## In2Ti4CN [P-3m1, no. 164]
GGA-PBEsol results
density of states within about 0.2 eV of the Fermi level: 0.400 states/eV per atom

## LiNbO3-type FeInO3
SevenNet-l3i5 (machine-learned potential) results
remark: not the ground state
volume: 11.8 Å³ per atom
expt.: FeInO3 (P63/mmc): volume = 11.67 Å³/atom (296 K, diffraction)

## CuNa2P [Cmcm, no. 63], -1.2% strain applied along the [100] axis
GGA-PBEsol results
volume: 19.1 Å³ per atom
expt.: unstrained CuNa2P (Cmcm): volume = 20.05 Å³/atom (diffraction)

## IrRu2TiO8 [Pmmm, no. 47]
GGA-PBE results
volume: 10.8 Å³ per atom

## Al3In2Y3N8 [Cm, no. 8]
GGA-PBE results
remark: doubtful: it includes the strain energy of another functional's geometry
formation energy: -0.81 eV per atom

## TiWO4 [Cmmm, no. 65], biaxially strained by -0.5% in the (100) plane
GGA-PBE results
density of states within about 0.2 eV of the Fermi level: 0.611 states/eV per atom
energy relative to the unstrained cell: 0.942 meV/atom
mean in-plane stress, positive in tension: -2.799 GPa

## ordered W0.5Mo0.5S0.75Se1.25 [P3m1, no. 156]
PBE+D3(BJ) results
formation energy: -0.74 eV per atom

## ordered LuTa0.5Nb0.5O4 [C2, no. 5]
SevenNet-l3i5 (machine-learned potential) results
remark: without LO-TO splitting
highest zone-center phonon: 790 cm⁻¹

## silver aluminum telluride (AgAlTe2) [I-42d, no. 122], +3% strain applied along the [100] axis
r²SCAN results
energy relative to the unstrained cell: 2.837 meV/atom
uniaxial stress, positive in tension: 1.015 GPa

## chalcopyrite copper indium diselenide [I-42d, no. 122]
r²SCAN results
volume: 24.6 Å³ per atom
expt.: volume = 24.29 Å³/atom (diffraction)

## ordered AlSe0.5S0.5 [P-6m2, no. 187]
PET-OMat-S+D3(BJ) (machine-learned potential) results
bulk modulus: 32 GPa

## nickel oxide (NiO) [Fm-3m, no. 225]
GGA-PBE results
remark: not the ground state
bulk modulus: 183 GPa
expt.: bulk modulus = 199 GPa (bunsenite, isothermal, XRD compression)

## Al2PSb [P3m1], -1.5% uniaxial strain along [11-20]
PBEsol+D3 results
remark: doubtful: the gap is so narrow that the bands may be inverted
hole mass (harmonic mean over directions): 0.267 m_e

## FeB-type HfSi [Pnma]
PBE+SOC results
density of states within about 0.4 eV of the Fermi level: 0.264 states/eV per atom

## WMoS3Se, sheet, -0.8% uniaxial strain in its plane, at right angles to a shortest lattice vector
DFT-LDA results
calculated band gap: 1.68 eV

## AlZnMn2 [P4/mmm, no. 123], +1.6% strain applied along the [001] axis
PET-OMat-S (machine-learned potential) results
energy relative to the unstrained cell: 1.077 meV/atom
uniaxial stress, positive in tension: 1.404 GPa